First-principles data

revTPSS predicts that tetragonal scheelite BiVO4 [I41/a] has an average volume per atom of 12.8 Å³/atom. In experiments on BiVO4 (Pbcn), the volume is 13.51 Å³/atom (diffraction).

DFT (LDA) predicts that PtSe2 [P-3m1] (remark: the same as without the splitting, since it is a metal in LDA) has a highest Γ-point phonon frequency including LO-TO splitting of 220 cm^-1.

an optimally tuned hybrid gives Ba3Er2P4S16 [Pbcn] (at the r²SCAN equilibrium geometry) (remark: 4f levels left out) a theoretical energy gap of 4.25 eV.

DFT (r2SCAN) predicts that half-Heusler GdPdBi has a B0 of 84 GPa.

rev-vdW-DF2 predicts that cubic Sc2O3 [Ia-3] has a unit-cell parameter a of 9.840 Å. In the lab, it shows a = 9.845 Å (cubic).

r²SCAN+rVV10 with independent particles and r²SCAN+rVV10's gap gives stibnite Sb2S3 (geometry from r2SCAN plus rVV10 nonlocal correlation) a high-frequency dielectric constant of 12.4. Measurements on it find an electronic permittivity of 7.2 (orthorhombic, in the basal plane).

revPBE+D3 predicts that L12 FePt3 [Pm-3m] has an average volume per atom of 14.2 Å³/atom. In the lab, it shows a volume of 14.42 Å³/atom (diffraction).

QSGW with the vertex predicts that NaInO2 [R-3m] (on the r2SCAN structure) has a theoretical minimum direct energy gap of 5.14 eV. Measurements on it find a band gap of 3.9 eV (powder).